Computed values

chalcopyrite AgAlSe2 (I-42d) was studied in PBEsol, where its elastic stiffness c33 equals 73.17 GPa, its elastic stiffness c44 equals 22.11 GPa, its Poisson's ratio ν_H in the Hill approximation equals 0.369, its v_L (polycrystal) equals 4.134 km s⁻¹, its S-wave velocity of the polycrystalline material equals 1.884 km s⁻¹ and its elastic Debye temperature θ_D equals 218.9 K.
GaNO4 (I-4) was studied in PBEsol, where its elastic stiffness c33 equals 70.58 GPa and its elastic stiffness c44 equals 35.75 GPa.
ThSbTe (P4/nmm) was studied in r2SCAN, where its elastic stiffness c33 equals 121.8 GPa, its elastic stiffness c44 equals 36.92 GPa, its Poisson's ratio ν_H in the Hill approximation equals 0.289, its v_L (polycrystal) equals 3.703 km s⁻¹, its S-wave velocity of the polycrystalline material equals 2.018 km s⁻¹ and its elastic Debye temperature θ_D equals 215.0 K.
Within PBEsol, Ba3ZrHf2O9 (P4/mmm) is found to have an elastic stiffness c33 of 336.2 GPa and an elastic stiffness c44 of 89.90 GPa.
Within PBE+D3(BJ), Mg2SSe (R3m) is found to have an elastic stiffness c33 of 79.54 GPa and an elastic stiffness c44 of 14.27 GPa.
2H-WS2 was studied in optB88-vdW, where its elastic stiffness c33 equals 56.67 GPa, its elastic stiffness c44 equals 14.83 GPa and its Poisson's ratio ν_H in the Hill approximation equals 0.229.
MgZnSe2 (R3m) was studied in PBE, where its elastic stiffness c33 equals 85.62 GPa and its elastic stiffness c44 equals 16.10 GPa.
Within PBEsol, LiPbAs (P42/mmc) is found to have an elastic stiffness c33 of 45.26 GPa and an elastic stiffness c44 of 4.59 GPa.
Within PBEsol, wurtzite CdSe is found to have an elastic stiffness c33 of 83.78 GPa, an elastic stiffness c44 of 13.03 GPa, a Poisson's ratio ν_H in the Hill approximation of 0.369, a v_L (polycrystal) of 3.588 km s⁻¹, a S-wave velocity of the polycrystalline material of 1.635 km s⁻¹ and an elastic Debye temperature θ_D of 180.6 K. In experiments on CdSe (P63mc), the C33 is 84.3 GPa (hexagonal, single crystal, 298 K), the C44 is 13.17 GPa (single crystal, 298 K), the Poisson's ratio is 0.38 (polycrystal, 295 K, from pulse-echo speeds of sound), the longitudinal speed of sound is 3.86 km/s (single crystal, 300 K, piezoelectrically active mode), the transverse speed of sound is 1540 m/s (hexagonal, class 6mm, piezoelectrically stiffened shear mode v4D) and the Debye temperature is 181 K.
K4PtPd (R-3m) was studied in PBEsol, where its elastic stiffness c33 equals 21.79 GPa, its elastic stiffness c44 equals 8.14 GPa, its Poisson's ratio ν_H in the Hill approximation equals 0.294, its v_L (polycrystal) equals 2.595 km s⁻¹, its S-wave velocity of the polycrystalline material equals 1.403 km s⁻¹ and its elastic Debye temperature θ_D equals 141.1 K.
wurtzite ZnO was studied in PBE, where its elastic stiffness c33 equals 196.6 GPa and its elastic stiffness c44 equals 36.90 GPa. Measurements on it find a C33 of 210.9 GPa (single crystal) and a C44 of 42.5 GPa (hexagonal (6mm), single crystal).
Within PBE+D3(BJ), ZrSSe (P3m1) is found to have an elastic stiffness c33 of 47.31 GPa and an elastic stiffness c44 of 13.57 GPa.